DFT results

* Li2TiF6 in P-31m: SevenNet-0 (machine-learned potential) bulk modulus K 56 GPa
* Zr3NbV4Ge4 in I4mm, no. 107: SOGGA E_f -0.71 eV atom⁻¹
* Co2C in Pnnm, no. 58: HISS V/N 8.5 Å³ per atom; vs expt.: volume 9.38 Å³/atom (diffraction)
* ZrPd3Au2 in Cmmm, -2% biaxial strain in the (001) plane: r²SCAN V/N 16.3 Å³ per atom
* Hf2ZnGa5 in Cmmm, no. 65: DFT-LDA V/N 16.1 Å³ per atom
* CaBi2HfO6 in R3, no. 146: MS-B86bl E_f -2.12 eV atom⁻¹
* Ti3WNi2 in P4/mmm, no. 123: r²SCAN density 8.627 g/cm^3, mean distance to the closest neighbouring atom 2.631 angstrom, unit-cell edge length a 3.109 angstrom, length of lattice vector c 8.857 angstrom, ⟨dNN⟩ (Ni site, 14-fold coordination) 2.806 angstrom
* Cs3La3S3Te2Se in Cm: r²SCAN E_f -2.02 eV atom⁻¹
* KGaS2 in I4/mcm, no. 140: HISS calculated VBM–CBM gap 4.60 eV
* ordered Sc0.75Al0.25N in Amm2, no. 38: optPBE-vdW V/N 14.1 Å³ per atom
* PbCd5S6 in R3, no. 146: r²SCAN lowest q = 0 optical phonon frequency ν_opt (minus sign if imaginary) 36.71 1/cm
* WAlO4 in Cmmm, no. 65: rMS-RPBEl V/N 10.2 Å³ per atom; vs expt.: WAlO4 (C2/m): volume 9.78 Å³/atom (diffraction)